Calculated properties

| formula | symmetry | system | lab value | theory | volume [Å³/atom] |
|---|---|---|---|---|---|
| CaMgS2 | R-3m | - | - | MACE-MPA-0 (machine-learned potential) | 20 |
| Hf2CAl | Imm2 | - | - | r2SCAN meta-GGA | 15 |
| ordered CsSn0.5Ge0.5Br1.5Cl1.5 | Pmmm | (001) in-plane biaxial strain of +3% | - | PET-OMAD-S+D3(BJ) (machine-learned potential) | 33 |
| LuCuSSe | I41md | - | - | PBE+D3(BJ) | 20 |
| ordered W0.5Mo0.5Te2 | P-6m2 | at 2 GPa | - | rev-vdW-DF2 | 25 |
| AuFeV2O8 | P21/m | - | - | PBE+U | 12 |
| In3AlSb2As2 | R3m | - | - | PET-MAD-S 1.6 (machine-learned potential) | 30 |
| lead hafnium tungsten sulfide (PbHf2W2S6) | P4/mmm | - | - | PET-OMAD-S (machine-learned potential) | 19 |
| ordered Mg0.5Zn0.5O | P3m1 | (0001) in-plane biaxial strain of -1.5% | - | rigid-ion Morse (force field) | 12 |
| In4Ga2N3As3 | Cm | - | - | PET-OMAD-S (machine-learned potential) | 19 |
| ordered PbSe0.25Te0.75 | R-3m | - | - | rev-vdW-DF2 | 34 |
| GeSi2 | P-3m1 | -1.2% uniaxial strain along [1-100] | - | DFT (PBEsol) | 21 |
| YSc2Ga2N5 | R-3m | - | - | DFT (PBE) | 12 |
| ordered Ge0.3Si0.7 | Cm | - | - | DFT (PBE) | 21 |
| Cs2SnGeI6 | P4/m | - | - | PET-OMat-S (machine-learned potential) | 46 |
| Na4HgSb2 | R-3m | - | - | r2SCAN meta-GGA | 34 |
| fluorite-type Al2Cu | - | - | Al2Cu (I4/mcm): volume = 14.96 Å³/atom (diffraction) | r2SCAN meta-GGA | 16 |
| gallium sulfide (GaS) | P-6m2 | (0001) in-plane biaxial strain of +1.5% | unstrained GaS (P63/mmc): volume = 21.57 Å³/atom (diffraction) | PBE+D3(BJ) | 22 |
| intermetallic LiNiAl2 | Fm-3m | at 2 GPa | - | MS2 | 12 |
| titanium tin oxide (TiSnO4) | Cmmm | - | - | SevenNet-0 (machine-learned potential) | 12 |
| Na3Bi2 | C2/c | - | - | DFT (PBEsol) | 30 |
| PbSc2B2O7 | R32 | +2% uniaxial strain along [0001] | - | r2SCAN meta-GGA | 17 |
| vanadium tantalum niobium carbide (VTa2NbC4) | Pmm2 | - | - | DFT-LDA | 10 |
| indium iodide (InI) | Cmcm | under uniaxial strain of +1.6% in the [010] direction | unstrained InI (Cmcm): volume = 37.20 Å³/atom (diffraction) | DFT (PBEsol) | 35 |
| magnesium oxide (MgO) | Fm-3m | (111) in-plane biaxial strain of +3% | unstrained MgO (Fm-3m): volume = 9.34 Å³/atom (diffraction) | PET-OMat-S+D3(BJ) (machine-learned potential) | 10 |
| CuAuBrI | Pmm2 | - | - | vdW-DF-cx | 29 |
| InGa2AlP4 | Cm | - | - | SevenNet-0 (machine-learned potential) | 22 |
| CdZnS2 | P3m1 | +0.5% biaxial strain in the (0001) plane | - | PET-OMat-S (machine-learned potential) | 23 |
| LuScB2S6 | R-3 | - | - | r2SCAN meta-GGA | 20 |
| ordered MnS0.5Se0.5 | C222 | - | - | DFT (PBE) | 22 |
| Cu3AsS4 | Pmn21 | +1.5% biaxial strain in the (001) plane | unstrained Cu3AsS4 (Pmn21): volume = 18.27 Å³/atom (diffraction) | DFT (PBE) | 19 |
| intermetallic ErHf4Fe5Sn5 | R3m | - | - | DFT (PBE) | 20 |